Simulation summary

formula & space group & case & theory & remark & calculated direct gap E$_{g}$,dir [eV] & measured \\
\hline
GeSnO2 & Pma2 & - & HSE06@PBE & - & 3.084 & - \\
H & I4/mmm & -2.4% [001] uniaxial strain & GW (G0W0 from LDA) & - & 15.20 & unstrained H2 (P63/mmc): band gap 14.5 eV (vacuum-ultraviolet absorption) \\
Hf$_{2}$TiO$_{6}$ & I4/mmm & at a pressure of 4 GPa & DFT (r2SCAN) & - & 1.906 & - \\
TiSiC$_{2}$ & P3m1 & +0.8% biaxial strain parallel to (0001) & DFT (LDA) & - & 0.727 & - \\
InSi2TaO8 & I-4m2 & - & HSE06@PBE & - & 5.864 & - \\
rhombohedral perovskite RbGeI$_{3}$ & - & -1.5% biaxial strain parallel to (10-10) & rSCAN & doubtful: the k-mesh, or the interpolation on it, may be too coarse & 1.004 & - \\
Sc4InN5 & R-3m & +2% biaxial strain in the (0001) plane & rSCAN & - & 1.924 & - \\
ordered TlGaSe$_{0.5}$Te$_{1.5}$ & Fmm2 & uniaxial [100] strain of +1.5%, laterally clamped & optB86b-vdW & - & 0.368 & - \\
Au$_{2}$ScGaO$_{4}$ & P-3m1 & - & DFT-PBE & doubtful: the gap is so narrow that the bands may be crossed or inverted & 1.390 & - \\
YGa4AlN6 & P3m1 & - & PBE0@PBE & - & 3.541 & - \\
CdAl$_{4}$O$_{7}$ & C2/c & +1.2% [100] uniaxial strain & AM05 & - & 3.120 & - \\
t-Se & - & +2.25% shear, axes [1-100] and [0001] & hybrid DFT (HSE06) & - & 1.088 & unstrained Se (P3221): smallest direct gap 1.95 eV (at an unstated temperature) \\
YAlGa$_{2}$N$_{4}$ & I-4 & - & PBE0@PBE & - & 4.368 & - \\
rocksalt CaTe & - & - & revPBE & - & 2.724 & - \\
K$_{2}$YAuCl$_{6}$ & Fm-3m & - & hybrid DFT (HSE06) & - & 4.055 & - \\
tetragonal PbTiO3 & P4mm & +1.6% biaxial strain in the (001) plane & HSEsol & - & 3.093 & - \\